In experiments on InP (F-43m), the formation enthalpy is -88.7 kJ/mol (298 K). Within DFT (r2SCAN), the indium phosphide InP [P6_3/mmc] is found to have a formation enthalpy of 0.0 eV per atom.
Within rev-vdW-DF2, C4GeSi3Zr2 [R3m] is found to have a mass per unit volume of 4.656 g/cc, an avg. NN distance rNN of 2.011 angstrom, a unit-cell parameter a of 3.197 angstrom, a unit cell dimension c of 46.83 angstrom and an average Zr-site bond length (first coordination sphere) of 2.151 angstrom.
Experimentally, unstrained S2Si (Ibam) has a volume of 24.65 Å³/atom (diffraction). Within r²SCAN+D4, orthorhombic S2Si [Ibam] ((001) in-plane biaxial strain of +1.6%) is found to have an atomic volume of 25 Å³ per atom.
As2BaO8Pb2 [P1] ((010) in-plane biaxial strain of -2%) was studied in GLLB-SC, where its orientationally averaged effective hole mass (harmonic average) equals 1.763 m0.
the Nd-W-Fe compound NdW2Fe10 [Immm] was studied in DFT (PBE), where its formation enthalpy equals 0.0 eV per atom.
Within DFT (PBE), B3InN4 [P-6m2] is found to have a mass per unit volume of 3.744 g/cc, an avg. NN distance rNN of 1.624 angstrom, a unit-cell parameter a of 3.229 angstrom, a unit cell dimension c of 9.982 angstrom and an average B-site bond length (first coordination sphere) of 1.767 angstrom.
the copper zinc oxide CuZnO2 [P3m1] was studied in PBE+U+D3(BJ), where its near-Fermi-level density of states (DOS, window half-width ≈ 0.2 eV) equals 0.555 states/eV per atom and its mean Fermi speed equals 2.587 10⁵ m/s.
Within DFT (PBE), CuBO2 [I-42d] is found to have a calculated minimum direct band gap of 0.814 eV.